Simulation summary

Task: estimate the PET-MAD-S 1.6 (machine-learned potential) result for ordered In0.5Al0.5Sb [P-4m2, no. 115].
Answer: cell volume per atom 32.1 Å^3/atom

Q: What does DFT (PBE) give for PdPtGe2 [P4mm, no. 99] (initial space group P4mm)?
A: The cell volume per atom is 16.5 Å^3/atom.

Task: estimate the MACE-MPA-0 (machine-learned potential) result for Ge2HfTiO6 [Pmm2, no. 25].
Answer: cell volume per atom 13.6 Å^3/atom

Task: estimate the rigid-ion Morse (force field) result for Mg2ZnO3 [P-3m1, no. 164] (+2% biaxial strain parallel to (0001)).
Answer: cell volume per atom 11.4 Å^3/atom

Task: estimate the GFN1-xTB (tight binding) result for Ti3C2 MXene [P63/mmc, no. 194].
Answer: cell volume per atom 12.3 Å^3/atom

Q: What does MACE-MPA-0 (machine-learned potential) give for ZrGeSiO6 [P2, no. 3]?
A: The cell volume per atom is 18.7 Å^3/atom.

Task: estimate the CHGNet 0.3.0 (machine-learned potential) result for KNiP3O9 [R3, no. 146].
Answer: cell volume per atom 15.2 Å^3/atom
When KNiP3O9 (R3) is measured, the volume is 14.58 Å³/atom (diffraction).

Task: estimate the DFT-LDA result for GaAlPSb [Pmm2, no. 25].
Answer: cell volume per atom 23.8 Å^3/atom

Q: What does DFT (PBE) give for InGa2P2As [I-4m2, no. 119]?
A: The cell volume per atom is 23.6 Å^3/atom.

Q: What does PBE+D3 give for GaBNSb [P-6m2, no. 187]?
A: The cell volume per atom is 18.3 Å^3/atom.

Task: estimate the DFT (PBE) result for PbAl2ZrO6 [P-3m1, no. 164].
Answer: cell volume per atom 12.5 Å^3/atom

Task: estimate the PBE+D3(BJ) result for WVS2Se2 [P3m1].
Answer: cell volume per atom 18.2 Å^3/atom

Task: estimate the DFT (PBEsol) result for In2GaP2As [P3m1, no. 156] (+2% biaxial strain parallel to (10-10)).
Answer: cell volume per atom 25.1 Å^3/atom

Task: estimate the PET-OMAD-S (machine-learned potential) result for ordered Ga0.75Al0.25N [Pmc21, no. 26].
Answer: cell volume per atom 11.2 Å^3/atom

Q: What does MACE-MPA-0 (machine-learned potential) give for rutile-type RuO2?
A: The cell volume per atom is 11.0 Å^3/atom.
Measurements on RuO2 (P42/mnm) find a volume of 10.46 Å³/atom (diffraction).

Task: estimate the DFT-LDA result for Mg3As2 [Pn-3m] (+0.8% biaxial strain in the (001) plane).
Answer: cell volume per atom 23.0 Å^3/atom
In the lab, unstrained Mg3As2 (Pn-3m) shows a volume of 22.70 Å³/atom (diffraction).